Calculations on KLaTi2O6 [P4/mmm] (P4/mmm configuration, 33% heteroatomic pairs) with PET-OMAD-S (machine-learned potential) yield an average volume per atom of 11.9 Å3/atom.

With DFT-r2SCAN, we obtain for ordered TaAs0.5P0.5 [Imm2] (biaxial ε_∥ = -3%, (001) plane) an average volume per atom of 16.1 Å3/atom.

With MACE-MPA-0 (machine-learned potential), we obtain for ordered GaAs0.8Sb0.2 [R3m] an average volume per atom of 24.8 Å3/atom.

Calculations on AgO2 [Fd-3m] with MACE-MPA-0 (machine-learned potential) yield an average volume per atom of 16.1 Å3/atom.

Calculations on AlSb [F-43m] with DFT-PBE (remark: doubtful) yield an ε(0) of 13.4. In experiments on it, the static permittivity is 12.04.

With rigid-ion Morse (force field), we obtain for SnGeSi2O8 [Pm] (-0.75% biaxial strain in the (001) plane) an average volume per atom of 9.4 Å3/atom.

With HSE06@PBE, we obtain for ordered Cd0.75Zn0.25S [Pm] a calculated band gap E_g of 2.19 eV.

Calculations on ZrSnS4 [P-3m1] with rev-vdW-DF2 yield a calculated band gap E_g of 0.79 eV.

With optB88-vdW, we obtain for Cu4SiCS6 [C2] (remark: doubtful) a conduction-band effective mass of 0.88 m_e.

With DFT-PBEsol, we obtain for ZnSnN2 [Ima2] an enthalpy of formation of -0.19 eV/atom.

With DFT-PBE, we obtain for K6CSe [P-6m2] (remark: doubtful: it includes the strain energy of another functional's geometry) an enthalpy of formation of 0.26 eV/atom.

With r²SCAN+D3(BJ), we obtain for AlB7P8 [Fmm2] a conduction-band effective mass of 0.30 m_e.

With MACE-MPA-0 (machine-learned potential), we obtain for Fe2ZrSi2 [I4/mmm] (biaxial ε_∥ = +2.4%, (001) plane) an average volume per atom of 14.2 Å3/atom.

Calculations on Sc5Al2N7 [R-3m] with PET-OMat-S (machine-learned potential) yield an elastic stiffness constant C44 of 140.6 GPa.

Calculations on L10 FePt [P4/mmm] (+1.5% biaxial strain in the (001) plane, other dimensions held) with DFT (LDA) yield a calculated band gap E_g of 0.00 eV.

With DFT-PBE, we obtain for FeGaAl2 [P42/mnm] an enthalpy of formation of -0.31 eV/atom.

With PBE+U, we obtain for KNaMn4O9 [C2/m] a magnetic moment of 0.80 Bohr magnetons per atom.

Calculations on ordered CdSe0.5Te0.5 [R3m] (biaxial ε_∥ = +1.5%, (0001) plane) with Stillinger-Weber (force field) yield an average volume per atom of 31.3 Å3/atom.

Calculations on Ag2PbGeSe4 [I-4] with DFT-PBE yield an average volume per atom of 29.7 Å3/atom.

With PBE+U, we obtain for NiTiF6 [Fm-3m] a bulk elastic modulus of 79 GPa.

With DFT-r2SCAN, we obtain for Ga2AlP3 [P63mc] a calculated band gap E_g of 1.73 eV.

Calculations on SiGe2N4 [P21/m] with mBJ yield a conduction-band effective mass of 0.37 m_e.

With SevenNet-0 (machine-learned potential), we obtain for ZrFe6Ge6 [P6/mmm] (+1.5% shear strain between [1-100] and [11-20]) an elastic strain energy of 0.325 meV/atom and a shear component of the stress tensor of 0.502 GPa.

With DFT-r2SCAN, we obtain for SrCaTi2O6 [I-42m] (biaxial ε_∥ = -3.6%, (001) plane) a reciprocal of the direction-averaged inverse hole effective mass of 0.902 m_e, an elastic strain energy of 32.49 meV/atom and a ⟨σ_∥⟩ (tension positive) of -13.09 GPa.